hexagonal Sc3In by r2SCAN+rVV10 → mean atomic volume 22.9 A^3/atom; vs measured: volume = 23.13 Å³/atom (diffraction)
Zr2PtSi2 in Immm by DFT (r2SCAN) → bulk modulus 175 GPa
monoclinic CaGd2Te4 in C2/m, no. 12 by DFT (r2SCAN) → mean atomic volume 36.0 A^3/atom
orthorhombic Cd3TeS2 in Fdd2, no. 43 by perturbation theory (r2SCAN) → high-frequency dielectric constant used as input to AMSET 6.3
monoclinic Mg2Mn(PO4)2 in P21/c, no. 14, (011) face by r2SCAN+U → IP 6.26 eV
Ag2In2TeSe3 in C2 by hybrid DFT (HSE06) → net magnetization 0.00 μ_B/atom
cubic Sc3Se3S in I4132, no. 214 by r2SCAN+rVV10 → calculated E_gap 0.00 eV
orthorhombic ScIn2Cl5 in Pnma, no. 62 by r2SCAN+rVV10 → volumetric mass density 3.44 g/cm3, energy relative to competing phases 11 meV atom⁻¹, atomization energy per atom 3.74 eV atom⁻¹
rhombohedral Sc2GeTe in R-3m, no. 166, (10-17) face by r2SCAN+rVV10 → surface energy per unit area 0.98 J/m2
triclinic Ag11V6O26 in P-1, no. 2 by r2SCAN+U → max. atomic moment 0.41 Bohr magnetons, magnetization 0.00 T
orthorhombic Ca2AgIn in Pmma, no. 51 by Meep, on r2SCAN → dense-line contrast of the mask 95.4 %, two-pitch best-focus delta of the mask 14.1 nm
orthorhombic Ta3NbB in Cmcm, no. 63, (190) face by r2SCAN+rVV10 → surface energy per unit area 3.15 J/m2
half-Heusler TaRhSn by r2SCAN+rVV10 → calculated E_gap 1.24 eV
rhombohedral CdAl4Sb4S in R3m, no. 160 by derived from AMSET without the carriers' screening of phonons (r2SCAN's bands fitted to HSE06's, with spin-orbit coupling), and from the phonons' Boltzmann equation (r2SCAN+rVV10) → peak p-type ZT at 600 K with the lattice thermal conductivity scaled from 300 K 0.069
trigonal calcium magnesium nitride (CaMg2N2) in P-3m1, no. 164 by a fit to the RPA's screening (on r2SCAN's bands) → inverse screening radius 1.32 Å⁻¹
trigonal Rh2In2Sn in P-3m1, no. 164 by r2SCAN+rVV10 → G 58 GPa, Young's modulus (Y) 152 GPa
tetragonal KCuO in I4/mmm, no. 139, (110) face by r2SCAN+U → IP 3.14 eV
Cu2Zn3(PO4)4 in P1 by r2SCAN+U → ΔH_f -1.91 eV atom⁻¹
monoclinic Al5Sb3Te3 in Cm, no. 8 by DFT (r2SCAN) → bulk modulus 40 GPa
tetragonal Sm2ReO5 in P4/n, no. 85 by DFT (r2SCAN) (remark: 4f levels left out) → calculated E_gap 1.13 eV
orthorhombic Nd2Cu2Cd in Cmmm, no. 65 by DFT-PBEsol → volumetric mass density 7.96 g/cm3, electronic DOS g(E_F) 0.82 per eV per atom
hexagonal Ba3Al3Si2 in P63/mmc, no. 194, (0001) face by DFT (r2SCAN) → workfunction 2.04 eV
monoclinic Sc6Se5S in C2/m, no. 12 by DFT (r2SCAN) → hyperbolic bandwidth 0.00 eV, C* value in CIELAB colour space 46, L* 72, a* (+ red, − green) -1, b* 46, flat-surface solar absorptance 48 %
rhombohedral V5Ga2C3 in R-3m, no. 166 by DFT (r2SCAN) → ΔH_f -0.60 eV atom⁻¹
Cu3Si2 in R-3m by DFT (r2SCAN) → ΔH_f 0.12 eV atom⁻¹
tetragonal YTiPd in P4/nmm, no. 129 by Meep, on r2SCAN → ER of the wire-grid polarizer (WGP) at 365 nm 22.2 dB, transmission of the wire grid at 365 nm 65 %
rhombohedral Y3Te2 in R-3m, no. 166 by DFT (r2SCAN) (remark: the magnetic order is undecided) → net magnetization 0.00 μ_B/atom
μ-Nb6Co7 in R-3m, no. 166 by r2SCAN+rVV10 → mean imaginary relative permittivity ε″ due to interband transitions in the 800–2500 nm range 74.7, ⟨σ_abs⟩/V over the 700–1350 nm band for a small sphere in H₂O 3.2 μm² per μm³, ⟨σ_abs⟩/V over the 400–700 nm band for a small sphere in H₂O 10.1 μm² per μm³
rhombohedral Mg2IrCu3 in R-3m, no. 166 by DFT (r2SCAN) → bulk modulus 131 GPa
trigonal potassium fluorogermanate, (01-11) face by DFT (r2SCAN) → surface energy per unit area 0.24 J/m2
orthorhombic Tm5Pt2Te2 in Cmcm, no. 63, temperature: 300 by Boltzmann equation in r2SCAN (remark: without scattering by electrons; metallic, and in good metals electrons carry most of the heat; the lattice part leaves out scattering by electrons, so may be too high) → κ_l,avg (300 K, phonon BTE, r2SCAN) 1.05 W/(m K), smallest principal value of the lattice thermal conductivity tensor at 300 K calculated with the r²SCAN functional 0.76 W/(m K), κ_L,max/κ_L,min (r2SCAN, 300 K) 1.84
TiIrGe in Pnma by PBEsol with the coupling to phonons → electronic specific heat coefficient γ 11.15 mJ/(mol K²)